DFT results

r2SCAN shifted to the HSE06 gap gives NaRhSi2O6 (#15) an onset of direct absorption at 1 per μm of 3.87 eV, a calculated onset above band gap of 0.06 eV, an onset of direct absorption at 10 per μm of 4.39 eV, a direct absorption at 589 nm of 0.00 per μm and an efficiency of an ideal solar cell 0.5 μm thick by direct absorption of 0.1 %.
DFT-r2SCAN predicts that Zr4CoCuP2 (Pm) has a log moment slope with log volume of 4.18 and a hydrostatic bulk modulus of 151 GPa.
As measured, InTe (I4/mcm) has a band gap of 0.22 eV (polycrystal, optical absorption). r2SCAN+SOC gives indium monotelluride (#166) a r2SCAN gap with the coupling of 0.54 eV.
DFT-r2SCAN predicts that Cu3Ta8S24 (#6) has a mean Bader charge (Cu) of 0.52 e, a mean Bader charge (Ta) of 2.04 e and a mean Bader charge (S) of -0.74 e.
DFT-r2SCAN gives LaPt3As (#107) a resistivity times mean free path along worst axis of 18.2 ×10⁻¹⁶ Ω m².
DFT-r2SCAN predicts that Rb3Th2NpN6 (#12) has a distance to the next valence band of 0.54 eV.
r2SCAN+rVV10 gives Ca2SnSe4 (#65) an electron mass (along c) of 0.25 m_e, an electron mass (along b) of 0.30 m_e and an electron mass (along a) of 0.39 m_e.
DFT-r2SCAN gives Zr2Pt9Bi (P4/mmm) a field gradient Vzz (Zr) of -0.53 ×10²¹ V/m², a field gradient's asymmetry (Zr) of 0.00, a quadrupole coupling size (Zr) of 2.28 MHz, a highest NQR line (Zr) of 0.683 MHz, a field gradient Vzz (Bi) of 18.6 ×10²¹ V/m² and a field gradient's asymmetry (Bi) of 0.00.
DFT-r2SCAN predicts that AgHfF6 (#225) has an energy of formation of -2.96 eV/atom.
r2SCAN+rVV10 gives Fr2LiSbCl6 (Fm-3m) a nearest neighbours (Li–Cl) of 2.59 Å, a nearest neighbours (Sb–Cl) of 2.65 Å and a nearest neighbours (Fr–Cl) of 3.71 Å.
r2SCAN+rVV10 gives Nb2WSeS5 (#8) an elastic constant (C46) of 3.3 GPa.
DFT-r2SCAN predicts that Mg2MnPd9 (#123) has a net moment of 0.00 μB/atom.
DFT-r2SCAN gives Pu3V2N6 (#139) an energy of formation of -1.48 eV/atom.
DFT-r2SCAN predicts that V4C3 (#65) has a resistivity times mean free path along worst axis of 16.3 ×10⁻¹⁶ Ω m².
DFT-r2SCAN gives Zr6Ni16Ga7 (Fm-3m) an electrons per atom (filled shells, Zr 4d) of 3.0, a band centre from the Fermi level (filled shells, Zr 4d) of -2.31 eV, an electrons per atom (filled shells, Ni 3d) of 8.8, a band centre from the Fermi level (filled shells, Ni 3d) of -2.07 eV, an electrons per atom (filled shells, Ga 4s) of 1.2 and a band centre from the Fermi level (filled shells, Ga 4s) of -7.65 eV.
DFT-r2SCAN gives NpFe2Ge2 (#12) a volume of 17.2 Å³/atom.